At the r2SCAN level, Cu8Nb8O23 (Pm) (no spin) shows a calculated E_gap of 1.18 eV. At the rev-vdW-DF2 level, InSbTe3 (R3m) (remark: without spin-orbit coupling) shows a calculated E_gap of 0.00 eV. At the HSE06 level, ZrSnO4 (P2/c) shows a calculated E_gap of 5.30 eV. According to r2SCAN, Y2OS2 (P21/c) has a calculated E_gap of 2.95 eV. At the HSE06 level, Lu31AlO32(O2)16 (Cm) shows a calculated E_gap of 5.68 eV. At the HSE06 level, Zr3SiO8 (I-42m) shows a calculated E_gap of 5.70 eV. According to PBEsol, Ta2V3Si (P63/mmc) has a calculated E_gap of 0.00 eV. At the HSE06 with spin-orbit coupling level, BiScSe3 (P21/m) shows a calculated E_gap of 0.91 eV. According to r2SCANh, Zn12W11MoO48 (C2) has a calculated E_gap of 4.03 eV. According to HSE06, AlNbO4 (Cm) has a calculated E_gap of 2.83 eV. According to HSE06, NaV3O8 (P21/m) has a calculated E_gap of 3.05 eV. According to HSE06, Y4HfN4 (R-3m) has a calculated E_gap of 0.00 eV. According to r2SCAN, Nb2MoO8 (P1) has a calculated E_gap of 2.33 eV. At the DD-r2SCANH with spin-orbit coupling level, Mg2ZnSe2S (Cmc21) shows a calculated E_gap of 4.29 eV. At the HSE06 level, ErBi2O4Cl (P4/mmm) (remark: 4f levels left out) shows a calculated E_gap of 2.46 eV. According to DD-RSH-CAM with spin-orbit coupling, BaHfN2 (P4/nmm) has a calculated E_gap of 2.55 eV. Experimentally, it has a band gap of 2.17 eV (polycrystal, optical absorption edge). At the DD-r2SCANH level, HoCuW2O8 (P2/c) (remark: 4f levels left out) shows a calculated E_gap of 2.18 eV. According to HSE06+D3, Ge3TeSe2 (P3m1) has a calculated E_gap of 0.66 eV. At the HSE06 level, Li2PbSiO4 (I-42m) shows a calculated E_gap of 4.43 eV. According to GW (G₀W₀@r2SCAN), KBS2 (R-3c) (start: r²SCAN) has a calculated E_gap of 4.97 eV. According to r2SCANh, In8TiSi7O28 (Cm) has a calculated E_gap of 4.54 eV. At the an optimally tuned hybrid with spin-orbit coupling level, InAl2As3 (Cc) shows a calculated E_gap of 2.07 eV. At the an optimally tuned hybrid with spin-orbit coupling level, SrCuSeF (P4/nmm) shows a calculated E_gap of 2.84 eV. Experiment gives SrCuSeF (P4/nmm) a band gap of 2.8 eV (film, UV-vis-NIR optical transmission). According to r2SCAN, FeCo6Ga3 (R3m) has a calculated E_gap of 0.00 eV.